Calculated properties

Within DFT (r2SCAN), Fe6WO12 [R-3] is found to have a G of 85 GPa and a modulus of elasticity of 225 GPa.
TiRuO4 [No. 113] was studied in r2SCAN+U, where its G equals 106 GPa and its modulus of elasticity equals 277 GPa.
V2NiIn5 [P4/mbm] was studied in DFT (LDA), where its G equals 61 GPa and its modulus of elasticity equals 154 GPa.
Ti2MnC2H [No. 129] was studied in DFT (r2SCAN), where its G equals 131 GPa and its modulus of elasticity equals 319 GPa.
BaCdO2 [No. 123] was studied in DFT (r2SCAN), where its G equals 42 GPa and its modulus of elasticity equals 109 GPa.
CaYPTe [No. 160] was studied in r2SCAN+rVV10, where its G equals 42 GPa and its modulus of elasticity equals 102 GPa.
Within DFT (r2SCAN), LuFe10Ge2 [No. 71] is found to have a G of 74 GPa and a modulus of elasticity of 189 GPa.
Within DFT (r2SCAN), AlB2-type CrB2 [P6/mmm] is found to have a G of 198 GPa and a modulus of elasticity of 460 GPa. In the lab, it shows a shear modulus of 175 GPa (single crystal, 300 K, rectangular parallelepiped resonance) and a Young's modulus of 540 GPa.